Simulation summary

Compound & Space group & Theory & Remark & Formation energy [eV per atom] & observed \\
\hline
NiPt3Ag2Cu2Al8 & Fmm2 & GGA-PBEsol & - & -0.42 & - \\
Cr2CoGaO6 & R3 & GGA-PBEsol & - & -1.72 & - \\
Sc2Co3Ge & P63/mmc & GGA-PBEsol & - & -0.57 & - \\
Ge8SSe7 & Pm & r2SCAN+rVV10 & - & -0.22 & - \\
Hf$_3$Ni$_2$Si$_4$ & C2/m, monoclinic & HSE & - & -0.83 & - \\
cristobalite-type GeO$_2$ & P4$_1$2$_1$2, tetragonal & MACE-MPA-0+D3(BJ) (machine-learned potential) & - & -1.81 & GeO2 (P3121): formation enthalpy -550 kJ/mol, or -1.9 eV/atom (298 K, thermochemical tables) \\
Sc5CoNi4 & P4/mmm & r²SCAN & doubtful: it includes the strain energy of another functional's geometry & -0.44 & - \\
Ba$_5$Cr$_5$O$_{14}$ & P-3m1, trigonal & r2SCAN+rVV10 & not the ground state & -2.76 & - \\
Hf$_4$ScZn$_5$ & P4/mmm, tetragonal & r2SCAN+SOC & doubtful: it includes the strain energy of another functional's geometry & -0.27 & - \\
GeSSe$_7$Sn$_3$ & Cm, monoclinic & rVV10 & - & -0.26 & - \\
In$_2$MgRu & Cmcm, orthorhombic & rev-vdW-DF2 & doubtful: it includes the strain energy of another functional's geometry & -0.04 & - \\
ordered Ba$_{0.5}$Ca$_{0.5}$Te$_2$ & P4/nbm, tetragonal & TPSS & doubtful: it includes the strain energy of another functional's geometry & -1.22 & - \\
MoSi$_2$Ta$_2$ & P4/mbm, tetragonal & N12 & doubtful: it includes the strain energy of another functional's geometry & -0.66 & - \\
Cd$_2$KMg$_6$P$_6$Rb & Fmm2, orthorhombic & GGA-PBEsol & - & -0.52 & - \\
Sc$_3$Te & Cmcm, orthorhombic & GGA-PBEsol & - & -0.66 & - \\
MoIr5RhGa & Pmmm & vdW-DF-cx & doubtful: it includes the strain energy of another functional's geometry & -0.29 & - \\